First-principles data

BeAg₂SnS₄ (space group I4̄), Ge dopant on a Sn site, 1 in 4 by DD-RSH-CAM => calculated widest band gap in the vicinity of the Fermi level 2.590 eV, calculated energy gap between occupied and unoccupied states 2.590 eV
In₄Ga₃P₂As₅ (space group R3m) by HSE06 => calculated widest band gap in the vicinity of the Fermi level 0.492 eV, calculated energy gap between occupied and unoccupied states 0.492 eV
ScZnCrO4 (space group Imma), neutral Cr-on-Sc antisite, 28-atom cell by vdW-DF-C09 => calculated widest band gap in the vicinity of the Fermi level 1.228 eV, calculated energy gap between occupied and unoccupied states 1.228 eV
LuHCl, 2D sheet by LDA => calculated widest band gap in the vicinity of the Fermi level 2.295 eV, calculated energy gap between occupied and unoccupied states 0.000 eV
Ga7AlTeSe7 (space group P3m1) by r2SCAN+D4 => calculated widest band gap in the vicinity of the Fermi level 1.103 eV, calculated energy gap between occupied and unoccupied states 1.103 eV
AgTaCl6 (space group R-3), neutral Ag vacancy, 32-atom cell by HSE06 => calculated widest band gap in the vicinity of the Fermi level 2.912 eV, calculated energy gap between occupied and unoccupied states 0.000 eV, net magnetic moment of the simulation cell (spin only) 1 μ_B, largest atomic spin magnetic moment 0.126 μ_B
β-Y₂Si₂O₇ (space group C2/m), La dopant on an Y site, 1 in 6 by PBEsol => calculated widest band gap in the vicinity of the Fermi level 4.828 eV, calculated energy gap between occupied and unoccupied states 4.828 eV
Sr₃Fe₃Si₂SbO₁₄ (space group P321), Zn dopant on a Fe site, 1 in 6 by HSE06 (remark: not the ground state) => calculated widest band gap in the vicinity of the Fermi level 2.584 eV, calculated energy gap between occupied and unoccupied states 0.266 eV, net magnetic moment of the simulation cell (spin only) 24 μ_B, largest atomic spin magnetic moment 4.041 μ_B
SnGe9Si2 (space group P-4m2), Sb substituting for Sn, 1 in 4 by SCAN => calculated widest band gap in the vicinity of the Fermi level 0.210 eV, calculated energy gap between occupied and unoccupied states 0.000 eV
ordered SrS₀.₂₅Se₀.₇₅ (space group P2/c), neutral Sr vacancy (next to 2 S and 4 Se), 32-atom cell by PBEsol (remark: doubtful: the moment doesn't fit the electron count, so bands are partly filled on this k-mesh) => calculated widest band gap in the vicinity of the Fermi level 2.142 eV, calculated energy gap between occupied and unoccupied states 0.000 eV
tetragonal Cu₂CdGeSe₄, Au dopant on a Cu site, 12.5% Au by PBEsol0 (remark: doubtful: differences from other cells or methods may come from unequal k-meshes, smearings or other settings) => calculated widest band gap in the vicinity of the Fermi level 1.171 eV, calculated energy gap between occupied and unoccupied states 1.171 eV; vs expt.: undoped Cu2CdGeSe4 (I-42m): band gap = 1.29 eV (300 K)
Sc₂Zn₃O₆ (space group R3m), Ga dopant on a Zn site (site 1 of 3), 1 in 9 by r2SCAN => calculated widest band gap in the vicinity of the Fermi level 2.234 eV, calculated energy gap between occupied and unoccupied states 0.000 eV
ordered Sn₀.₅Si₂.₅N₄ (space group Pm) by GFN1-xTB (tight binding) => calculated widest band gap in the vicinity of the Fermi level 1.633 eV, calculated energy gap between occupied and unoccupied states 1.633 eV
Mg3CdSe4 (space group P-43m) by revPBE0 => calculated widest band gap in the vicinity of the Fermi level 3.774 eV, calculated energy gap between occupied and unoccupied states 3.774 eV
CuSiO₃ (space group Pmma) by HSE06+D3(BJ) (remark: not the ground state; doubtful) => calculated widest band gap in the vicinity of the Fermi level 3.820 eV; vs expt.: CuSiO3 (dehydrated dioptase, R-3): band gap = 3.52 eV (powder, 300 K, UV-VIS reflectance)
La₄Ti₃O₁₂ (space group R3̄) by optB88-vdW => calculated widest band gap in the vicinity of the Fermi level 3.100 eV, calculated energy gap between occupied and unoccupied states 3.100 eV; vs expt.: band gap = 3.95 eV (powder, diffuse reflectance onset)
ordered Cd₀.₅Zn₀.₅S₀.₅Se₀.₅ (space group R3m) by LDA => calculated widest band gap in the vicinity of the Fermi level 0.344 eV, calculated energy gap between occupied and unoccupied states 0.344 eV; vs expt.: Cd0.5Zn0.5S0.5Se0.5 (wurtzite, P63mc): band gap = 2.43 eV (film, 300 K, optical transmission)
BaThP₂O₈ (space group C2/c), neutral Th-on-Ba antisite, 48-atom cell by HSE06 => calculated widest band gap in the vicinity of the Fermi level 5.549 eV, calculated energy gap between occupied and unoccupied states 1.307 eV, net magnetic moment of the simulation cell (spin only) 2 μ_B, largest atomic spin magnetic moment 0.993 μ_B
GeO₂ (space group I4̄), Al dopant on a Ge site, 1 in 12 by DD-r2SCANH (remark: doubtful) => calculated widest band gap in the vicinity of the Fermi level 4.665 eV; vs expt.: undoped GeO2 (rutile, P42/mnm): band gap = 4.68 eV (10 K, optical absorption)
Ti₃Pt₂NiSi₃ (space group Imm2), neutral Si vacancy (next to 2 Ni, 2 Pt and 6 Ti), 36-atom cell by LC-ωPBE => calculated widest band gap in the vicinity of the Fermi level 0.655 eV, calculated energy gap between occupied and unoccupied states 0.000 eV
Pb₂As₃O₆Br (space group P2₁/m), S dopant on a Br site, 1 in 4 by r2SCAN+rVV10 => calculated widest band gap in the vicinity of the Fermi level 2.402 eV, calculated energy gap between occupied and unoccupied states 0.839 eV
ordered Cd₀.₁₂₅Hg₀.₁₂₅Zn₀.₇₅Se (space group P4̄2m) by HISS => calculated widest band gap in the vicinity of the Fermi level 2.300 eV, calculated energy gap between occupied and unoccupied states 2.300 eV
hexagonal LiO, Ti dopant on a Li site (site 2 of 2), 1 in 16 by HSE06 => calculated widest band gap in the vicinity of the Fermi level 1.726 eV, calculated energy gap between occupied and unoccupied states 1.132 eV, net magnetic moment of the simulation cell (spin only) 3 μ_B, largest atomic spin magnetic moment 0.443 μ_B; vs expt.: undoped LiO (P63/mmc): optical gap = 3.0 eV (powder, 295 K, UV/Vis diffuse reflectance)
Li2CrCl4 (space group C2/c), neutral O interstitial, 28-atom cell by DD-RSH-CAM (remark: not the ground state; doubtful) => calculated widest band gap in the vicinity of the Fermi level 4.772 eV
Hf₃Si₃N₈ (space group C2), neutral Hf vacancy (site 1 of 2), 28-atom cell by HSE06@PBE => calculated widest band gap in the vicinity of the Fermi level 1.493 eV, calculated energy gap between occupied and unoccupied states 1.493 eV
ordered In₀.₂Al₀.₈P (space group Cm), Se dopant on a P site (site 2 of 5), 6.67% Se by HSE06 => calculated widest band gap in the vicinity of the Fermi level 2.150 eV, calculated energy gap between occupied and unoccupied states 0.000 eV
SbS₂ (space group C2/m), Te dopant on a Sb site (site 2 of 2), 1 in 12 by HSE06+D3(BJ) => calculated widest band gap in the vicinity of the Fermi level 1.011 eV, calculated energy gap between occupied and unoccupied states 0.000 eV
MnN₄H₈Cl₂ (space group C2/m), neutral Mn-on-Cl antisite, 30-atom cell by HSE06 => calculated widest band gap in the vicinity of the Fermi level 1.338 eV, calculated energy gap between occupied and unoccupied states 1.017 eV, net magnetic moment of the simulation cell (spin only) 14 μ_B, largest atomic spin magnetic moment 4.486 μ_B
zinc-blende ZnSe by SCAN+rVV10 => calculated widest band gap in the vicinity of the Fermi level 1.744 eV, calculated energy gap between occupied and unoccupied states 1.744 eV; vs expt.: band gap = 2.8 eV (0 K)
Sr2LuNbO6 (space group P21/c), neutral Lu vacancy, 40-atom cell by PBEsol => calculated widest band gap in the vicinity of the Fermi level 3.285 eV, calculated energy gap between occupied and unoccupied states 0.000 eV
Na₂SiTeO₆ (space group R3), neutral Te vacancy, 40-atom cell by HSE06 (remark: doubtful: two programs disagree under PBEsol) => calculated widest band gap in the vicinity of the Fermi level 2.120 eV, calculated energy gap between occupied and unoccupied states 2.120 eV, net magnetic moment of the simulation cell (spin only) 6 μ_B
SrLa₂O₄ (space group Fd3̄m), Ba dopant on a La site, 1 in 8 by HSE06 => calculated widest band gap in the vicinity of the Fermi level 4.298 eV, net magnetic moment of the simulation cell (spin only) 1 μ_B, largest atomic spin magnetic moment 0.259 μ_B